Simulation summary

We ran r²SCAN on Ca₃C₃Cl₂ (space group Cmcm) and found that its bulk over shear modulus is 2.31, its longitudinal sound speed is 6.21 km/s, its transverse sound speed is 3.25 km/s, its mean sound speed is 3.64 km/s, its Debye temperature is 410 K and its minimum lattice thermal conductivity is 1.0 W/(m K).
We ran r²SCAN on Sc₅NiIn₄ (space group P4/mmm) (remark: metallic, and in good metals electrons carry most of the heat) and found that its bulk over shear modulus is 1.87, its longitudinal sound speed is 4.77 km/s, its transverse sound speed is 2.66 km/s, its mean sound speed is 2.96 km/s, its Debye temperature is 320 K and its minimum lattice thermal conductivity is 0.74 W/(m K).
When MgPdZn₃ (space group P2₁/m) is calculated with r²SCAN (remark: metallic, and in good metals electrons carry most of the heat), the bulk over shear modulus is 2.37, the longitudinal sound speed is 4.39 km/s, the transverse sound speed is 2.28 km/s, the mean sound speed is 2.55 km/s, the Debye temperature is 304 K and the minimum lattice thermal conductivity is 0.79 W/(m K).
When La₅NbN₆ (space group C2/m) is calculated with r²SCAN (remark: metallic, and in good metals electrons carry most of the heat), the bulk over shear modulus is 1.89, the longitudinal sound speed is 5.83 km/s, the transverse sound speed is 3.25 km/s, the mean sound speed is 3.62 km/s, the Debye temperature is 423 K and the minimum lattice thermal conductivity is 1.1 W/(m K).
We ran r²SCAN on YNiCu₄ (space group P-6m2) (remark: metallic, and in good metals electrons carry most of the heat) and found that its bulk over shear modulus is 2.43, its longitudinal sound speed is 5.12 km/s, its transverse sound speed is 2.64 km/s, its mean sound speed is 2.95 km/s, its Debye temperature is 363 K and its minimum lattice thermal conductivity is 0.99 W/(m K).
When Nb₃Mo₃SnSi (space group R3) is calculated with r²SCAN (remark: metallic, and in good metals electrons carry most of the heat), the bulk over shear modulus is 1.91, the longitudinal sound speed is 6.35 km/s, the transverse sound speed is 3.52 km/s, the mean sound speed is 3.93 km/s, the Debye temperature is 459 K and the minimum lattice thermal conductivity is 1.1 W/(m K).
We ran r²SCAN on LaZnPO (space group P4/nmm) and found that its bulk over shear modulus is 1.79, its longitudinal sound speed is 4.93 km/s, its transverse sound speed is 2.79 km/s, its mean sound speed is 3.10 km/s, its Debye temperature is 351 K and its minimum lattice thermal conductivity is 0.85 W/(m K).
We ran r2SCAN+rVV10 on CsGdS₂ (space group R-3m) and found that its bulk over shear modulus is 1.68, its longitudinal sound speed is 4.06 km/s, its transverse sound speed is 2.34 km/s, its mean sound speed is 2.60 km/s, its Debye temperature is 251 K and its minimum lattice thermal conductivity is 0.51 W/(m K).
When Nb₂Co₂GaBi (space group I-42d) is calculated with r²SCAN, the bulk over shear modulus is 1.97, the longitudinal sound speed is 5.37 km/s, the transverse sound speed is 2.95 km/s, the mean sound speed is 3.29 km/s, the Debye temperature is 382 K and the minimum lattice thermal conductivity is 0.95 W/(m K).
We ran r²SCAN on Y2MgZn4 (space group C2/m) (remark: metallic, and in good metals electrons carry most of the heat) and found that its bulk over shear modulus is 1.75, its longitudinal sound speed is 4.68 km/s, its transverse sound speed is 2.66 km/s, its mean sound speed is 2.96 km/s, its Debye temperature is 325 K and its minimum lattice thermal conductivity is 0.76 W/(m K).
When Y₃Mg₃Ag₂Au (space group P-62m) is calculated with r²SCAN (remark: metallic, and in good metals electrons carry most of the heat), the bulk over shear modulus is 3.27, the longitudinal sound speed is 3.94 km/s, the transverse sound speed is 1.83 km/s, the mean sound speed is 2.07 km/s, the Debye temperature is 215 K and the minimum lattice thermal conductivity is 0.52 W/(m K).
We ran r2SCAN+U on WO(PO₄) (space group C2/c) and found that its bulk over shear modulus is 1.33, its longitudinal sound speed is 5.31 km/s, its transverse sound speed is 3.25 km/s, its mean sound speed is 3.59 km/s, its Debye temperature is 463 K and its minimum lattice thermal conductivity is 1.2 W/(m K).
When Pd₅B (space group P2₁/c) is calculated with r²SCAN (remark: metallic, and in good metals electrons carry most of the heat), the bulk over shear modulus is 3.96, the longitudinal sound speed is 4.61 km/s, the transverse sound speed is 2.01 km/s, the mean sound speed is 2.27 km/s, the Debye temperature is 281 K and the minimum lattice thermal conductivity is 0.83 W/(m K).
We ran r²SCAN on BaZnO₂ (space group R-3m) and found that its bulk over shear modulus is 4.37, its longitudinal sound speed is 4.01 km/s, its transverse sound speed is 1.68 km/s, its mean sound speed is 1.90 km/s, its Debye temperature is 201 K and its minimum lattice thermal conductivity is 0.52 W/(m K).
We ran r²SCAN on FeGa₃ (space group P4₂/mnm) and found that its bulk over shear modulus is 1.57, its longitudinal sound speed is 5.55 km/s, its transverse sound speed is 3.26 km/s, its mean sound speed is 3.61 km/s, its Debye temperature is 431 K and its minimum lattice thermal conductivity is 1.1 W/(m K). When it is measured, the Debye temperature is 382 K (single crystal, calorimetric, T^3 term of heat capacity below 3 K).
When BaNi₂Ir (space group R-3m) is calculated with r²SCAN (remark: metallic, and in good metals electrons carry most of the heat), the bulk over shear modulus is 2.76, the longitudinal sound speed is 3.96 km/s, the transverse sound speed is 1.96 km/s, the mean sound speed is 2.20 km/s, the Debye temperature is 238 K and the minimum lattice thermal conductivity is 0.58 W/(m K).
When YNiAl (space group Pnma) is calculated with r²SCAN (remark: metallic, and in good metals electrons carry most of the heat), the bulk over shear modulus is 2.61, the longitudinal sound speed is 5.28 km/s, the transverse sound speed is 2.66 km/s, the mean sound speed is 2.98 km/s, the Debye temperature is 339 K and the minimum lattice thermal conductivity is 0.86 W/(m K).
When CsCuNpS₃ (space group Cmcm) is calculated with r2SCAN+rVV10, the bulk over shear modulus is 1.53, the longitudinal sound speed is 3.59 km/s, the transverse sound speed is 2.12 km/s, the mean sound speed is 2.35 km/s, the Debye temperature is 237 K and the minimum lattice thermal conductivity is 0.50 W/(m K).
When SnGeTe₃ (space group P-31m) is calculated with r2SCAN+rVV10 (remark: metallic, and in good metals electrons carry most of the heat), the bulk over shear modulus is 2.38, the longitudinal sound speed is 2.71 km/s, the transverse sound speed is 1.41 km/s, the mean sound speed is 1.57 km/s, the Debye temperature is 148 K and the minimum lattice thermal conductivity is 0.31 W/(m K).
When La₂Zn₃Si₆ (space group Cmcm) is calculated with r²SCAN (remark: metallic, and in good metals electrons carry most of the heat), the bulk over shear modulus is 1.42, the longitudinal sound speed is 5.65 km/s, the transverse sound speed is 3.41 km/s, the mean sound speed is 3.77 km/s, the Debye temperature is 418 K and the minimum lattice thermal conductivity is 0.96 W/(m K).
We ran r2SCAN+rVV10 on SiS2 (space group P21/c) and found that its bulk over shear modulus is 1.72, its longitudinal sound speed is 3.88 km/s, its transverse sound speed is 2.22 km/s, its mean sound speed is 2.47 km/s, its Debye temperature is 259 K and its minimum lattice thermal conductivity is 0.57 W/(m K).
We ran r²SCAN on Ba2PdPt3Ga4 (space group P-4m2) (remark: metallic, and in good metals electrons carry most of the heat) and found that its bulk over shear modulus is 5.30, its longitudinal sound speed is 3.36 km/s, its transverse sound speed is 1.30 km/s, its mean sound speed is 1.48 km/s, its Debye temperature is 159 K and its minimum lattice thermal conductivity is 0.44 W/(m K).
When La₂MnAl₃ (space group R-3m) is calculated with r²SCAN (remark: metallic, and in good metals electrons carry most of the heat), the bulk over shear modulus is 1.40, the longitudinal sound speed is 4.98 km/s, the transverse sound speed is 3.01 km/s, the mean sound speed is 3.33 km/s, the Debye temperature is 352 K and the minimum lattice thermal conductivity is 0.77 W/(m K).
When ordered In₀.₂Ga₀.₈Sb (space group R3m) is calculated with r2SCAN+rVV10, the bulk over shear modulus is 1.69, the longitudinal sound speed is 4.11 km/s, the transverse sound speed is 2.36 km/s, the mean sound speed is 2.62 km/s, the Debye temperature is 252 K and the minimum lattice thermal conductivity is 0.51 W/(m K).
When C₁₃H₁₅O₄P (space group P2₁) is calculated with r2SCAN+rVV10, the bulk over shear modulus is 2.53, the longitudinal sound speed is 3.90 km/s, the transverse sound speed is 1.98 km/s, the mean sound speed is 2.22 km/s, the Debye temperature is 318 K and the minimum lattice thermal conductivity is 1.0 W/(m K).
We ran r²SCAN on TiPt₃Al (space group C2/c) (remark: metallic, and in good metals electrons carry most of the heat) and found that its bulk over shear modulus is 3.14, its longitudinal sound speed is 4.62 km/s, its transverse sound speed is 2.19 km/s, its mean sound speed is 2.46 km/s, its Debye temperature is 297 K and its minimum lattice thermal conductivity is 0.82 W/(m K).
When V₆FeNi (space group Pm-3) is calculated with r²SCAN (remark: metallic, and in good metals electrons carry most of the heat), the bulk over shear modulus is 1.84, the longitudinal sound speed is 6.99 km/s, the transverse sound speed is 3.92 km/s, the mean sound speed is 4.37 km/s, the Debye temperature is 561 K and the minimum lattice thermal conductivity is 1.5 W/(m K).
When AuCr2Te4 (space group Fd-3m) is calculated with r2SCAN+rVV10 (remark: metallic, and in good metals electrons carry most of the heat), the bulk over shear modulus is 3.87, the longitudinal sound speed is 3.49 km/s, the transverse sound speed is 1.53 km/s, the mean sound speed is 1.73 km/s, the Debye temperature is 173 K and the minimum lattice thermal conductivity is 0.41 W/(m K).
When CaHfV2O8 (space group I-4m2) is calculated with r²SCAN, the bulk over shear modulus is 2.58, the longitudinal sound speed is 6.81 km/s, the transverse sound speed is 3.44 km/s, the mean sound speed is 3.86 km/s, the Debye temperature is 495 K and the minimum lattice thermal conductivity is 1.4 W/(m K).
We ran r²SCAN on Sr₂YZn₆ (space group P6/mmm) (remark: metallic, and in good metals electrons carry most of the heat) and found that its bulk over shear modulus is 2.57, its longitudinal sound speed is 3.72 km/s, its transverse sound speed is 1.88 km/s, its mean sound speed is 2.11 km/s, its Debye temperature is 221 K and its minimum lattice thermal conductivity is 0.51 W/(m K).
We ran r²SCAN on Ca₄In₂O (space group I4₁/amd) (remark: metallic, and in good metals electrons carry most of the heat) and found that its bulk over shear modulus is 1.28, its longitudinal sound speed is 4.97 km/s, its transverse sound speed is 3.07 km/s, its mean sound speed is 3.39 km/s, its Debye temperature is 351 K and its minimum lattice thermal conductivity is 0.75 W/(m K).
When Heusler PrCu₂In is calculated with r²SCAN (remark: metallic, and in good metals electrons carry most of the heat), the bulk over shear modulus is 2.76, the longitudinal sound speed is 3.92 km/s, the transverse sound speed is 1.94 km/s, the mean sound speed is 2.18 km/s, the Debye temperature is 241 K and the minimum lattice thermal conductivity is 0.60 W/(m K).